Crystal	Space group	Theory	Remark	Result	measured
Ti	Fddd	PBEsol+DMFT	-	calculated electronic band gap 0.00 eV	Ti (P63/mmc): band gap 0 eV (a metal, no gap)
AgAl$_{7}$	No. 123	PBEsol	doubtful	mean density of states in a window of roughly ±0.2 eV centred on E$_{F}$ 0.379 states/eV per atom	-
Pd$_{3}$Pt$_{3}$GeSi$_{2}$	No. 174	LDA	-	mean density of states in a window of roughly ±0.2 eV centred on E$_{F}$ 0.198 states/eV per atom	-
LaY$_{2}$In	No. 123	PBEsol	-	mean atomic volume 29.1 Å3/atom	-
Sc$_{2}$AlGaN$_{4}$	No. 160	r²SCAN+D3(BJ)	-	direction-averaged hole mass m$_{h}$ (harmonic mean) 0.686 mₑ	-
Ti$_{4}$InO$_{2}$S	No. 187	r2SCAN	-	mass per unit volume 5.723 g/cm³; mean nearest-neighbor separation 2.264 Å; lattice parameter a 3.196 Å; unit-cell parameter c 12.15 Å; average distance from the O site to its 6 nearest neighbors 2.118 Å	-
Ga$_{6}$PAs$_{5}$	No. 115	PET-MAD-S 1.6 (machine-learned potential)	-	mean atomic volume 22.4 Å3/atom	-
W$_{2}$TiMoSe$_{8}$	No. 156	r²SCAN+rVV10	-	calculated electronic band gap 0.00 eV	-
TaVAu$_{10}$	No. 44	HSE06	not the ground state	calculated electronic band gap 0.00 eV	-
WAg$_{3}$	No. 47	PET-OMAD-S (machine-learned potential)	-	isotropic shear modulus μ (Hill approximation) 47.05 GPa; modulus of elasticity (Hill average) 128.5 GPa; isotropic Poisson ratio (VRH) 0.366; longitudinal sound speed in the polycrystalline material 4.137 km/s; aggregate shear-wave velocity V$_{S}$ 1.903 km/s; θ$_{D}$ from elastic constants 252.2 K	-
CaCu$_{2}$In	No. 225	WC	-	formation enthalpy -0.15 eV/atom	-
Ba2Sn3O8	C2/m	PBEsol+D3	-	CBM effective mass 0.36 mₑ	-